DFT results

crystal & space group & system & experimental value & theory & remark & result \\
\hline
CrMn$_2$Ni & Fm$\bar{3}$m & +3.6% biaxial strain in the (001) plane & - & MEAM (force field) & without LO-TO splitting & maximum zone-center phonon frequency (no LO-TO splitting) 252 cm^-1 \\
wurtzite BP & - & -2% biaxial strain in the (0001) plane & unstrained BP (F-43m): volume = 11.68 Å³/atom (diffraction) & GFN1-xTB (tight binding) & - & atomic volume 12 Å3/atom \\